Calculated properties

Task: estimate the LDA result for Ba₂ZrTiO₆ (Fm3̄m) (under biaxial strain of +0.5% in the (001) plane).
Answer: hole conductivity effective mass (directional harmonic mean) 1.128 m0, strain energy 0.794 meV per atom and mean in-plane stress σ_∥ (positive = tensile) 1.881 GPa

Task: estimate the PW91 result for HfZrCN (P2/m) (ordered P2/m structure with 25% unlike-atom pairs).
Answer: calculated band gap 0.00 eV

Q: What does r2SCAN give for WGeSi (Amm2) (+2% axial strain in the [010] direction)?
A: The length of lattice vector a is 9.235 angstrom, the lattice parameter b is 4.717 angstrom, the cell parameter along the c axis is 7.959 angstrom, the ρ is 10.90 g cm⁻³, the ⟨d_NN⟩ is 2.609 angstrom and the minimum first-shell distance around Ge is 2.592 angstrom.

Task: estimate the PET-OMat-S (machine-learned potential) result for Sr2MnOsO6 (P4/mmm).
Answer: single-crystal elastic constant C44 70.62 GPa

Task: estimate the B3LYP result for Cu2InGaO4 (P-3m1).
Answer: calculated band gap 2.31 eV

Task: estimate the PBE+D3(BJ) result for indium monotelluride (InTe) (P6̄m2) (remark: without LO-TO splitting).
Answer: ω_max(Γ) 202 1/cm

Task: estimate the LDA result for GeSc₂Se₂Te₂ (R3̄m) (pressure: 3 GPa).
Answer: density of states N(E) averaged over approximately E_F ± 0.2 eV 0.828 states/eV per atom

Task: estimate the LDA result for corundum-type Ti2O3 (R-3c) (+1% biaxial strain in the (10-10) plane).
Answer: strain energy 2.276 meV per atom and mean in-plane stress σ_∥ (positive = tensile) 3.539 GPa

Q: What does rigid-ion Morse (force field) give for zinc aluminate spinel (Fd3̄m) (under biaxial strain of +1.2% in the (001) plane)?
A: The volume per atom is 9.4 Å3/atom.
In the lab, unstrained ZnAl2O4 (Fd-3m) shows a volume of 9.46 Å³/atom (diffraction).

Task: estimate the PBEsol result for Mn2PdCdSb2 (R3m) (on the lattice of Mn2NiCdSb2).
Answer: density of states N(E) averaged over approximately E_F ± 0.2 eV 0.544 states/eV per atom, spin polarisation near the Fermi level -23.24 % and largest local magnetic moment (spin contribution) 3.607 μB

Task: estimate the vdW-DF-cx result for In₃PAs₂ (Pmm2).
Answer: calculated band gap 0.00 eV
Experimentally, In3PAs2 (alloy, F-43m) has a band gap of 0.7 eV (0 K, transmission edge and photoluminescence).

Q: What does PBEsol give for KFe₂BiAs (I4mm)?
A: The calculated band gap is 0.00 eV.